Simulation summary

Crystal & Symmetry & System & Functional & Result & experimental value \\
\hline
MoN & P-6m2 & no spin & DFT (r2SCAN) & volume per atom 10.0 Å³ per atom & MoN (P63mc): volume 10.01 Å³/atom (diffraction) \\
Cr1 La1 O1 Se2 & Pnma, No. 62 & - & DFT (r2SCAN) & ΔH$_f$ -2.17 eV atom⁻¹ & - \\
TcI3 & Pmmn & - & DFT (r2SCAN) & ΔH$_f$ -0.19 eV atom⁻¹ & - \\
Cu2 Li1 Ta1 Te4 & I$\bar{4}$2m, No. 121 & - & r2SCAN+rVV10 & total magnetic moment per atom 0.00 μ_B/atom & - \\